First-principles data

[GW (G₀W₀@PBEsol)] MgZn2O3 (I-4m2, No. 119), +2% biaxial strain in the (110) plane: calculated band gap = 2.9 eV; vs expt.: MgZn2O3 (alloy, P63mc): band gap 3.99 eV (film, optical transmission)
[rSCAN] CsCl-type strontium sulfide, at 3 GPa: calculated minimum direct band gap = 2.359 eV; vs expt.: SrS (NaCl structure, Fm-3m) at ambient pressure: smallest direct gap 4.83 eV (2 K, at X)
[r²SCAN+D3(BJ)] C4H6N10 (P21/c, No. 14): a-axis length = 3.500 Å, b = 12.08 Å, lattice parameter c = 8.766 Å, crystal density = 1.808 g cm⁻³, mean distance to the closest neighbouring atom = 1.173 Å, angle β between the conventional lattice vectors a and c = 105.8 °; vs expt.: a = 3.56, b = 12.128 Å (single crystal, 193 K, single-crystal X-ray diffraction, on the paper's own axes)
[r²SCAN] FeCo4Ni8 (C2/m, No. 12), at 2 GPa: net magnetic moment μ = 1.2 μ_B/atom